Simulation summary

B96CO15 (R3m)
functional: r2SCAN
theoretical band gap: 1.48 eV

monoclinic Mo2 Nb1 O8 (Cm)
functional: r2SCAN+rVV10
theoretical band gap: 0.00 eV

orthorhombic H1 O2 Tl1 (Cmc2_1)
functional: HSE06
theoretical band gap: 1.45 eV

rhombohedral Bi1 Li1 Se2 (R-3m)
functional: G0W0 with spin-orbit coupling
theoretical band gap: 0.99 eV

tetragonal As1 Li1 S4 Zn1 (I-4)
functional: HSE06
theoretical band gap: 3.12 eV

tetragonal As4 B3 Ga1 (I-42m)
functional: HSE06 with spin-orbit coupling
theoretical band gap: 1.37 eV

BaLaCuTe3 (Pnma)
functional: HSE06
theoretical band gap: 1.19 eV

monoclinic Mo1 O40 Ta7 Te1 V7 (Cm)
functional: r2SCANh
theoretical band gap: 3.24 eV

triclinic Al17 Gd8 Lu4 N3 O45 Si3 (P1)
functional: HSE06
theoretical band gap: 4.90 eV

cubic C3 Hf1 Mo3 (Pm-3m)
functional: r2SCAN
theoretical band gap: 0.00 eV

orthorhombic B2 C2 Lu1 (Pbam)
functional: r2SCAN
theoretical band gap: 0.00 eV
expt.: B2 C2 Lu1 (phase not stated): band gap 0 eV (a metal, no gap)

hexagonal Al1 In1 O3 (P6_3/mmc)
functional: HSE06
theoretical band gap: 4.06 eV

hexagonal C2 In1 Ta3 (P6_3/mmc)
functional: r2SCAN+rVV10
theoretical band gap: 0.00 eV

Ca2CuCl5 (P-1)
functional: HSE06
theoretical band gap: 4.65 eV

rhombohedral Nb2 O8 Sr3 (R-3m)
functional: HSE06
theoretical band gap: 5.82 eV

orthorhombic Bi2 Te3 (Pnma)
functional: r2SCAN+D4
theoretical band gap: 0.79 eV
expt.: Bi2 Te3 (rhombohedral tetradymite, R-3m): band gap 0.13 eV (earlier experiments)